[PBEsol] HfSn2S6 (space group P-3m1): mean electron mass = 0.50 electron masses
[PBEsol] In2Sc2YN5 (space group Cm), +2% biaxial strain in the (001) plane: lattice constant a = 11.04 Å, lattice constant b = 3.344 Å, lattice constant c = 7.948 Å, density = 6.257 g/cm³, mean distance to the nearest neighbour = 2.253 Å, shortest distance from Y to its first shell of neighbours = 2.313 Å
[PBE] B2 MnNi: net moment = 2.20 μB per atom
[PBE] V2Sc2GeSi (space group P4mm), +2% uniaxial strain along [100], other dimensions held: net moment = 0.13 μB per atom
[AM05] Sn2LuKO6 (space group Amm2), at 1.5 GPa: calculated band gap = 0.88 eV
[MACE-MPA-0 (machine-learned potential)] Zr3SiO8 (space group Cmmm): volume = 11.8 Å³ per atom
[revPBE+D3(BJ)] Ga4ZnCdO8 (space group F-43m), +1% uniaxial strain along [001]: calculated band gap = 2.14 eV
[PBE+D3(BJ)] ordered MoSe1.5Te0.5 (space group P3m1), +0.75% biaxial strain in the (0001) plane: lowest optical phonon at the zone centre (negative if imaginary) = 29.89 cm⁻¹
[HSE06@PBE] Al3GaAsSb3 (space group Cm), +1% biaxial strain in the (100) plane: calculated band gap = 0.94 eV
[PBE] kesterite-type SnMgCu2S4: calculated smallest direct gap = 0.289 eV [measured: SnMgCu2S4 (I-4): band gap = 1.55 eV (film, optical absorption)]
[PET-OMAD-S (machine-learned potential)] Ga3InPAs3 (space group Pmm2), -1.5% uniaxial strain along [010]: volume = 23.2 Å³ per atom
[PBE] Cs3Cl2Br (space group Immm): volume = 46.2 Å³ per atom
[PBEsol] GaCr3O (space group Pm-3m), at 15 GPa: density of states within about 0.2 eV of the Fermi level = 0.884 states/eV per atom
[PBE] ZrSiO4 (space group F-43m): energy of formation = -3.04 eV per atom [measured: ZrSiO4 (zircon, I41/amd): formation enthalpy = -3.5092 eV/atom (298 K)]
[PBE] CuPt-ordered Ga0.5Al0.5As: volume = 23.7 Å³ per atom
[PBE] Li3Ag5 (space group P3m1): lattice constant a = 2.943 Å, lattice constant c = 18.58 Å, density = 6.675 g/cm³, mean distance to the nearest neighbour = 2.813 Å
[PBEsol] ordered CdSe0.25Te0.75 (space group Pmm2): elastic Debye temperature = 165.7 K
[PBEsol] RbCl (space group Pm-3m), -1% biaxial strain in the (110) plane: static permittivity = 7.4 [measured: unstrained RbCl (Fm-3m): static permittivity = 4.92 (298 K)]
[PBE] Sr2PNbO6 (space group P4/mmm): energy of formation = -2.41 eV per atom
[LDA] Bi2Ca2Ba (space group P-3m1) (remark: without LO-TO splitting): top optical phonon = 177 cm⁻¹
[SevenNet-l3i5 (machine-learned potential)] SnZrSr2O6 (space group P4/mmm): elastic constant C44 = 74.15 GPa
[r2SCAN] rutile SnO2 (space group P42/mnm), +2% biaxial strain in the (110) plane: volume = 12.5 Å³ per atom [measured: unstrained SnO2 (P42/mnm): volume = 11.91 Å³/atom (diffraction)]
[LDA] ordered In0.6Ga0.4Sb (space group R3m), +1.5% biaxial strain in the (0001) plane: energy relative to the unstrained cell = 4.389 meV/atom, mean in-plane stress, positive in tension = 1.426 GPa
[r2SCAN] VMnO3 (space group R-3), at 1.5 GPa: calculated band gap = 0.43 eV
[SevenNet-l3i5 (machine-learned potential)] CoPSe3 (space group R-3) (remark: doubtful: it includes the strain energy of another functional's geometry): energy of formation = -0.14 eV per atom
[revPBE+D3] wurtzite BN, -2.4% biaxial strain in the (0001) plane: volume = 5.7 Å³ per atom [measured: unstrained BN (F-43m): volume = 5.91 Å³/atom (diffraction)]
[PBE+D3(BJ)] Ni2STe (space group R3m), -3.6% biaxial strain in the (0001) plane: lattice constant a = 3.447 Å, lattice constant c = 18.92 Å, density = 7.088 g/cm³, mean distance to the nearest neighbour = 2.294 Å, shortest distance from Ni to its first shell of neighbours = 2.140 Å, longest distance from Ni to its first shell of neighbours = 2.456 Å
[PBEsol] ordered Hf0.5Zr0.5O2 (space group I41/a): energy relative to the C2/m structure = -10.14 meV/atom
[SevenNet-l3i5+D3(BJ) (machine-learned potential)] SnGeSb4Te8 (space group P1): shear modulus (Hill average) = 13.92 GPa, Young's modulus (Hill average) = 36.56 GPa
[MACE-MPA-0 (machine-learned potential)] Y2InGaS6 (space group P-6m2): energy of formation = -1.25 eV per atom
[PBEsol] In4Te5O (space group Cm): energy of formation = -0.37 eV per atom
[PBEsol] L10 PtCo, spins ferromagnetic: density of states within about 0.4 eV of the Fermi level = 1.170 states/eV per atom, spin polarisation near the Fermi level = -55.37 %, largest spin moment on one atom = 1.855 μB [measured: PtCo (P4/mmm): ordered moment = 1.7 μB (for Co, on a powder)]